CScY [P2/m, no. 10], +1.6% [010] uniaxial strain; MVS; density of states within about 0.2 eV of the Fermi level 0.601 states/eV per atom
Li2O6TeTi [R3, no. 146]; DFT (PBEsol); bulk modulus 84 GPa
MgTiO3 (magnesium metatitanate) [Cmcm, no. 63]; HSE06 hybrid DFT; formation energy -2.96 eV/atom; vs measured: MgTiO3 (R-3): formation enthalpy = -1570 kJ/mol, or -3.26 eV/atom (298 K, Kubaschewski's thermochemical tables)
CsZnInF6 [P312]; AM05; calculated band gap 4.40 eV
AlCo2Ge2 [P-3m1, no. 164], (0001) in-plane biaxial strain of -1%; DFT-LDA; density of states within about 0.2 eV of the Fermi level 0.355 states/eV per atom; energy relative to the unstrained cell 2.336 meV/atom; mean in-plane stress, positive in tension -2.785 GPa
MoSiV2 [Ama2, no. 40]; PET-MAD-S 1.6 (machine-learned potential); lowest optical phonon at the zone centre (negative if imaginary) 188.7 cm⁻¹
wolframite-type magnesium molybdate; SCAN+rVV10; formation energy -2.60 eV/atom; vs measured: MgMoO4 (C2/m): formation enthalpy = -1400.1 kJ/mol (298 K)
AlHgIrTi [F-43m, no. 216]; vdW-DF-cx; density of states within about 0.2 eV of the Fermi level 0.493 states/eV per atom; mean Fermi velocity 2.497 10⁵ m/s